crystal; symmetry; case; method; result; experiment
cubic YCu; Pm-3m; -; revPBE; formation energy per atom -0.26 eV/atom; formation enthalpy -39 kJ/mol
LaIn3; Pm-3m; -; DFT-PBE; volume 27.6 Å³ per atom; -
orthorhombic bismuth tungstate; Pca2₁; -; r2SCAN0; calculated smallest direct gap 4.48 eV; -
orthorhombic zinc monoarsenide; Pbca; at the r2SCAN geometry; HLE17; calculated smallest direct gap 0.99 eV; -